First-principles data

rVV10 gives GaSbSSe$_{2}$ in P3m1 a lowest zone-center optical phonon frequency (negative if imaginary) of -36.11 cm^-1. PBEsol on HSE06 bands + SOC predicts that silicon carbide in P4$_{2}$/mnm ((001) plane strained biaxially by +0.8%) (remark: doubtful) has an electron mobility μ$_{e}$ normal to the strain plane at 300 K of 1168 cm²/(V s), a hole mobility μ$_{h}$ at 300 K (averaged over directions) of 359.5 cm²/(V s), a mean in-plane hole mobility at 300 K (plane of strain) of 480.9 cm²/(V s) and a μ$_{p}$ normal to the strained plane at 300 K of 116.7 cm²/(V s). Measurements on unstrained SiC (4H, P63mc) find an electron mobility of 980 cm²/(V s) (298 K). Measurements on unstrained SiC (phase not stated) find a hole mobility of 40 cm²/(V s) (300 K, drift mobility, highest value obtained). PBEsol gives KTaN$_{2}$ in I$\bar{4}$2d a theoretical VBM–CBM gap of 2.64 eV. Experiment gives KTaN2 (Pbca) a band gap of 2.5 eV (powder, diffuse reflectance). PET-OMAD-S+D3(BJ) (machine-learned potential) gives LiLaNI in R3m a C$_{11}$ of 74.14 GPa, a C$_{12}$ of 55.95 GPa, a C$_{13}$ of 19.90 GPa, a C$_{33}$ of 63.92 GPa and a C$_{44}$ of -4.61 GPa. PBEsol gives K$_{5}$H$_{4}$Cl in Immm a lowest zone-center optical phonon frequency (negative if imaginary) of 44.03 cm^-1, an average high-frequency dielectric constant of 2.717 and a direction-averaged n(0) of 1.648. PBEsol predicts that InGa4AlN6 in P3m1 has a lowest zone-center optical phonon frequency (negative if imaginary) of 62.38 cm^-1. PET-OMat-S (machine-learned potential) gives ZrTi2N3 in P4/mmm an incompressibility of 256 GPa. PBEsol gives Sr$_{2}$Ca$_{2}$Zn$_{2}$P$_{2}$BiSb in Cm a formation energy from the elements of -0.88 eV per atom. r2SCAN predicts that Mg4NbSO4 in I4/m has a formation energy from the elements of -2.11 eV per atom. r2SCAN+SOC gives Nb$_{2}$Pt in I4/mcm a V/N of 17.7 Å3/atom. r2SCAN gives NaFeO$_{6}$Br in P312 a formation energy from the elements of -0.61 eV per atom. PBEsol predicts that A15 Mo3Si in Pm-3n (on the lattice of Ti3Si) has a lowest zone-center optical phonon frequency (negative if imaginary) of 134.9 cm^-1. r2SCAN predicts that LaZr$_{3}$ in Cmmm has a density of states within about 0.2 eV of the Fermi energy of 1.344 states/eV per atom, a mean Fermi velocity ⟨v$_{F}$⟩ of 3.732 10⁵ m/s, a direction-averaged Drude plasma frequency of 5.033 eV and a mean ρ$_{0}$ × λ over crystal directions of 8.708 10⁻¹⁶ Ω m². AFQMC predicts that KCdCl$_{2}$Br in P4/mmm has a crystal binding energy relative to isolated atoms of 2.806 eV per atom. mBEEF gives RbAgBr$_{2}$ in P4/nmm a formation energy from the elements of -1.27 eV per atom. r2SCAN predicts that Ba$_{2}$BiNbO$_{6}$ in R$\bar{3}$ ((0001) plane strained biaxially by +2%) (remark: doubtful: two programs disagree under PBEsol) has a lowest zone-center optical phonon frequency (negative if imaginary) of -92.02 cm^-1. r2SCAN+rVV10 predicts that BaPd$_{2}$Zn in R$\bar{3}$m has a formation energy from the elements of -0.58 eV per atom. PBEsol predicts that RbRhTe$_{2}$ in R$\bar{3}$m (remark: without LO-TO splitting) has an ω$_{max}$(Γ) of 198 cm^-1. SevenNet-l3i5 (machine-learned potential) predicts that CuAgIn$_{4}$ in P4/mmm (cell parameters taken from AuAgIn$_{4}$) (remark: without LO-TO splitting) has an ω$_{max}$(Γ) of 126 cm^-1. GW (G0W0@r2SCAN) predicts that Mg$_{2}$SeTe in I$\bar{4}$2d ((100) plane strained biaxially by -1.5%) has a theoretical VBM–CBM gap of 3.98 eV. PBEsol+SOC predicts that LaMnFePb$_{2}$ in I$\bar{4}$m2 (remark: not the ground state) has a density of states within about 0.2 eV of the Fermi energy of 1.033 states/eV per atom, a maximum local spin moment of 3.598 μ_B and a maximum on-site orbital magnetic moment (absolute value) of 0.166 μ_B. r2SCAN gives LuZr$_{3}$Al$_{8}$ in P3m1 a theoretical VBM–CBM gap of 0.00 eV. r2SCAN-L gives In$_{2}$Ga$_{2}$N$_{3}$As in Pmm2 a density of states within about 0.2 eV of the Fermi energy of 0.102 states/eV per atom. PBEsol gives Fe$_{2}$BiSbO$_{8}$ in Immm (+0.8% strain applied along the [100] axis) a lowest zone-center optical phonon frequency (negative if imaginary) of 28.27 cm^-1. HSE06 gives Au5In in P4/mmm a density of states within about 0.2 eV of the Fermi energy of 0.246 states/eV per atom. HSEsol gives V$_{2}$In in I4/mmm a density of states within about 0.2 eV of the Fermi energy of 0.438 states/eV per atom and a mean Fermi velocity ⟨v$_{F}$⟩ of 5.504 10⁵ m/s. PBEsol gives MgCd$_{3}$ZnTe$_{5}$ in R3m (remark: without LO-TO splitting) an ω$_{max}$(Γ) of 267 cm^-1. HSE06 gives Sr2MgAlIn2 in Cm a V/N of 29.1 Å3/atom. r2SCAN predicts that NaMg$_{2}$InSe$_{3}$S in Cm has a maximum phonon frequency at Γ (simulation cell) of 318.3 cm^-1 and a NaMg$_{2}$InSe$_{4}$–NaMg$_{2}$InS$_{4}$ mixing energy (I$\bar{4}$2m endmembers as reference) of 1.837 meV atom⁻¹. PBEsol gives HgCdS$_{2}$ in Cm (cell parameters taken from HgZnS$_{2}$) (remark: without LO-TO splitting) an ω$_{max}$(Γ) of 358 cm^-1. r2SCAN gives K2Na2GeO4 in C2/m (on the lattice of K2Na2SnO4) a theoretical E$_{g}$ (direct) of 1.161 eV. Stillinger-Weber (force field) predicts that Hg$_{3}$CdSe$_{2}$Te$_{2}$ in R3m has a polycrystalline shear modulus in the Voigt-Reuss-Hill approximation of 18.09 GPa, a modulus of elasticity (Hill average) of 48.05 GPa, a C$_{11}$ of 72.41 GPa, a C$_{12}$ of 34.19 GPa, a C$_{13}$ of 32.50 GPa and a C$_{33}$ of 76.77 GPa.